Computed values

When TiV2N (P4/nmm) is calculated with DFT (r2SCAN), the largest atomic moment is 0.92 μB, the magnetisation is 0.00 T, the size of the spin polarisation at Fermi level is 0.00 % and the lead of parallel spins over the best other order is -34 meV per magnetic atom. When CuMnRbTe2 (I-4m2, No. 119) is calculated with r²SCAN+rVV10, the largest atomic moment is 4.16 μB, the magnetisation is 0.00 T and the lead of parallel spins over the best other order is -125 meV per magnetic atom. We ran hybrid DFT (HSE06) on Ba7Cu4La16O40Pt4V (P1, No. 1) (remark: the magnetic order is undecided) and found that its largest atomic moment is 1.46 μB and its magnetisation is 0.01 T. When BaGd2NiO5 (Immm, No. 71) is calculated with r²SCAN+U, the largest atomic moment is 6.86 μB, the magnetisation is 0.00 T and the lead of parallel spins over the best other order is -22 meV per magnetic atom. We ran DFT (r2SCAN) on HfMgSc2 (R-3m, No. 166) (remark: the magnetic order is undecided) and found that its largest atomic moment is 0.22 μB, its magnetisation is 0.00 T, its size of the spin polarisation at Fermi level is 0.00 % and its lead of parallel spins over the best other order is -2 meV per magnetic atom. When Sr16FeV7O32 (P4/mmm) is calculated with r²SCAN+U, the largest atomic moment is 3.94 μB, the magnetisation is 0.00 T and the lead of parallel spins over the best other order is -9 meV per magnetic atom. We ran DFT (r2SCAN) on Al2GdNi (Cmcm, No. 63) and found that its largest atomic moment is 7.10 μB, its magnetisation is 1.19 T, its size of the spin polarisation at Fermi level is 40 % and its lead of parallel spins over the best other order is 5 meV per magnetic atom. We ran DFT (r2SCAN) on OSc6Zr2 (P-3m1, No. 164) and found that its largest atomic moment is 0.89 μB, its magnetisation is 0.00 T and its size of the spin polarisation at Fermi level is 0.00 %. We ran DFT (r2SCAN) on Al7O28Si8V (P1, No. 1) (remark: the magnetic order is undecided) and found that its largest atomic moment is 1.44 μB, its magnetisation is 0.05 T and its lead of parallel spins over the best other order is 0.0 meV per magnetic atom. When manganese(III) oxide (Pbca, No. 61) is calculated with r²SCAN+U, the largest atomic moment is 3.43 μB, the magnetisation is 1.76 T and the lead of parallel spins over the best other order is 10 meV per magnetic atom. When it is measured, the ordered moment is 4.2 μB (for Mn, 2 K, neutron powder diffraction). We ran DFT (r2SCAN) on Al20Gd11O48Sb (F222, No. 22) (remark: the magnetic order is undecided) and found that its largest atomic moment is 6.87 μB, its magnetisation is 0.09 T and its lead of parallel spins over the best other order is -1 meV per magnetic atom. We ran hybrid DFT (HSE06) on ZnFeRhO4 (Imma) and found that its largest atomic moment is 4.05 μB, its magnetisation is 0.00 T and its lead of parallel spins over the best other order is -4 meV per magnetic atom. When GeNbSe6 (C2/m, No. 12) is calculated with r²SCAN+rVV10, the largest atomic moment is 0.33 μB, the magnetisation is 0.00 T, the size of the spin polarisation at Fermi level is 0.00 % and the lead of parallel spins over the best other order is -7 meV per magnetic atom. When FeGaO6Te (P-31c, No. 163) is calculated with r²SCANh, the largest atomic moment is 4.10 μB, the magnetisation is 0.00 T and the lead of parallel spins over the best other order is -21 meV per magnetic atom. When Ni6S5 (Cmc21) is calculated with DFT (r2SCAN), the largest atomic moment is 0.56 μB, the magnetisation is 0.00 T, the size of the spin polarisation at Fermi level is 0.00 % and the lead of parallel spins over the best other order is -8 meV per magnetic atom. When Cd7Hg8NiO16 (C2/m, No. 12) is calculated with hybrid DFT (HSE06), the largest atomic moment is 1.73 μB and the magnetisation is 0.05 T. We ran r²SCANh on CrHf7N16Sr8 (C2/m, No. 12) and found that its largest atomic moment is 2.30 μB and its magnetisation is 0.05 T. When Nd5Ir2O12 (C2/m) is calculated with DFT (r2SCAN) (remark: 4f moments left out), the largest atomic moment is 0.61 μB, the magnetisation is 0.00 T and the lead of parallel spins over the best other order is -20 meV per magnetic atom. When Be3Co (Fm-3m, No. 225) is calculated with DFT (r2SCAN) (remark: the magnetic order is undecided), the largest atomic moment is 0.29 μB, the magnetisation is 0.00 T, the size of the spin polarisation at Fermi level is 0.00 % and the lead of parallel spins over the best other order is -1 meV per magnetic atom. We ran DFT (r2SCAN) on FeRu16Si15 (Fm-3m, No. 225) and found that its largest atomic moment is 3.27 μB and its magnetisation is 0.10 T. When Sr2Ir2O7 (Fd-3m) is calculated with DFT (r2SCAN), the largest atomic moment is 0.18 μB, the magnetisation is 0.08 T, the size of the spin polarisation at Fermi level is 59 % and the lead of parallel spins over the best other order is 14 meV per magnetic atom. When Cr3Fe3Li4O16Sb2 (Cm, No. 8) is calculated with r²SCAN+U (remark: the magnetic order is undecided), the largest atomic moment is 3.94 μB, the magnetisation is 0.32 T and the lead of parallel spins over the best other order is -37 meV per magnetic atom. When Co4Ni3 (I4/mmm) is calculated with DFT (r2SCAN), the largest atomic moment is 2.00 μB, the magnetisation is 1.49 T, the size of the spin polarisation at Fermi level is 61 % and the lead of parallel spins over the best other order is 50 meV per magnetic atom. When In32IrS31 (Cm) is calculated with DFT (r2SCAN), the largest atomic moment is 0.18 μB, the magnetisation is 0.00 T and the lead of parallel spins over the best other order is -6 meV per magnetic atom. We ran DFT (r2SCAN) on CoMgNi (Amm2, No. 38) and found that its largest atomic moment is 1.86 μB, its magnetisation is 0.59 T, its size of the spin polarisation at Fermi level is 42 % and its lead of parallel spins over the best other order is 20 meV per magnetic atom. We ran DFT (r2SCAN) on Hf15NbO32 (P1) (remark: the magnetic order is undecided) and found that its largest atomic moment is 0.45 μB, its magnetisation is 0.02 T and its lead of parallel spins over the best other order is 0.0 meV per magnetic atom. When CrCu16S8Se24Sn8Zn7 (P1, No. 1) is calculated with DFT (r2SCAN) (remark: the magnetic order is undecided), the largest atomic moment is 3.32 μB, the magnetisation is 0.03 T and the lead of parallel spins over the best other order is 0.0 meV per magnetic atom. When V2Si (I4/mcm) is calculated with DFT (r2SCAN) (remark: the magnetic order is undecided), the largest atomic moment is 0.25 μB, the magnetisation is 0.17 T, the size of the spin polarisation at Fermi level is 16 % and the lead of parallel spins over the best other order is 1 meV per magnetic atom. When Hf4N4Ti (I4/m, No. 87) is calculated with DFT (r2SCAN) (remark: the magnetic order is undecided), the largest atomic moment is 0.22 μB, the magnetisation is 0.05 T, the size of the spin polarisation at Fermi level is 14 % and the lead of parallel spins over the best other order is -2 meV per magnetic atom. When SrCuO2 (Cmcm) is calculated with r²SCAN+U, the largest atomic moment is 0.58 μB, the magnetisation is 0.00 T and the lead of parallel spins over the best other order is -158 meV per magnetic atom. When EuMgPd (Pnma, No. 62) is calculated with r²SCAN+rVV10 (remark: the magnetic order is undecided), the largest atomic moment is 6.81 μB, the magnetisation is 1.20 T, the size of the spin polarisation at Fermi level is 43 % and the lead of parallel spins over the best other order is 2 meV per magnetic atom. When Ba4O16OsSn11 (P1, No. 1) is calculated with DFT (r2SCAN) (remark: the magnetic order is undecided), the largest atomic moment is 0.81 μB, the magnetisation is 0.04 T and the lead of parallel spins over the best other order is 0.0 meV per magnetic atom.